First-principles data

AsErSe [P4/nmm, No. 129], (001) face by r2SCAN+rVV10 → specific surface energy 0.6 J/m²
Nd₃Pt₂ [R3̄, No. 148], (213̄1) face by r2SCAN+rVV10 → electron work function 3.2 eV
Ge₄NdNi₆ [P6̄m2, No. 187], temperature: 1600 by PET-OMat, by classical dynamics at 300 K → linear thermal expansion coefficient at room temperature from molecular dynamics with a universal interatomic potential 13.6 10⁻⁶/K
As₂STe₂ [C2/m, No. 12], (201) face by r2SCAN+rVV10 → ionization potential (IP) 5.0 eV
CdSnAsP [I212121], interstitial C by r2SCAN+rVV10, against HSE06's band edges → defect donor level below the conduction band edge 0.07 eV, deepest defect transition level, from the nearer of the VBM and CBM 0.07 eV
GaGdMg [P6̄2m, No. 189], (112̄1) face by DFT (r2SCAN) → r²SCAN adsorption energy of H -0.97 eV, r²SCAN adsorption energy of N -1.60 eV, difference in adsorption energies (H minus N) at the r²SCAN level 0.63 eV
BLa₂Pt₄ [C2/m, No. 12], (112) face by DFT (r2SCAN) (remark: perhaps lowered by a distortion) → specific surface energy 0.9 J/m²
CdBeTe2 [Pna21], interstitial Ag by r2SCAN+rVV10 → lattice volume expansion due to a single silver interstitial 16.1 Å3, change in total cell magnetisation on addition of one silver atom 0.00 μ_B
kermesite (OS₂Sb₂) [P1̄, No. 2], (101̄) face by r2SCAN+D4 → specific surface energy 0.2 J/m²
In₂Sb₄SnZn [I4̄2m, No. 121] by r2SCAN+rVV10 → E_form -0.1 eV/atom
IrSr [Cmcm, No. 63] by r2SCAN+rVV10 → volumetric mass density 8.45 g/cm3, energy above the convex hull of competing phases 27 meV per atom, energy of cohesion 5.04 eV/atom, electronic density of states at the Fermi level N(E_F) 0.44 per eV per atom
ErAuPb [F-43m], (100) surface, another cut by DFT (r2SCAN) → specific surface energy 1.3 J/m²
CTi₂Zn MAX phase by DFT (r2SCAN) → magnetization M 0.0 μ_B/atom
Cl₃In [C2/m, No. 12] by a fit to the RPA's screening (on r2SCAN's bands) → screening wavenumber 1.25 Å⁻¹
NSc₃Zn₃ [Fd3̄m, No. 227] by DFT (r2SCAN) → magnetization M 0.0 μ_B/atom
α-Mg₂O₄Si, Mg-site Na by r2SCAN, against HSE06's band edges → E_A − E_V 1.76 eV, deepest defect transition level, from the nearer of the VBM and CBM 1.76 eV
Ti5Rh6Ge [P2/m], (121) surface by DFT (r2SCAN) → electron work function 4.3 eV
B₇Co₄Nb₃ [Cmcm, No. 63], (113) face by PET-MAD, on structures that it relaxed and DFT didn't (remark: on (113), O next to Co and Nb, H to B, Co and Nb) → MLIP energy of adjacent coadsorbed H₂O fragments (MLIP-relaxed structures) -1.19 eV
Co₂Er₃Ga₉ [Immm, No. 71] by DFT (r2SCAN) → volumetric mass density 8.83 g/cm3, energy above the convex hull of competing phases 17 meV per atom, electronic density of states at the Fermi level N(E_F) 0.19 per eV per atom
4H-BaMnO3 [P63/mmc] by DFT (r2SCAN) → maximum on-site magnetic moment 2.42 μ_B, net magnetization 0.00 T, energy gain of the FM state over the most stable alternative spin configuration -88 meV per magnetic atom [lab value: BaMnO3 (P63cm): ordered moment 1.31 μB (for Mn, at 1.7 K, by neutron diffraction, on a powder)]
N₂Zr₅ [C2/c, No. 15], (201̄) face by DFT (r2SCAN) (remark: on the Zr side of (20−1), next to Zr) → activation barrier E_a for H₂O(ads) dissociation calculated with the r2SCAN functional 0.11 eV, E_TS for H₂O dissociation in r2SCAN -0.944 eV, E_ads(dissociated H₂O, adjacent fragments, r2SCAN) -4.08 eV
BaHf₂O₆Sr [Fm3̄m, No. 225] by hybrid DFT (HSE06) → theoretical E_g 5.3 eV
NaHf4N5 [Immm] by DFT (r2SCAN) → modulus of elasticity in shear 167 GPa, elastic modulus (E) 402 GPa
orthorhombic IrSi, Mg interstitial defect by DFT (r2SCAN) → insertion voltage V_ins (one Mg atom added) -0.90 V, lattice volume expansion due to a single magnesium interstitial 22.2 Å3, change in total cell magnetisation on addition of one magnesium atom 0.00 μ_B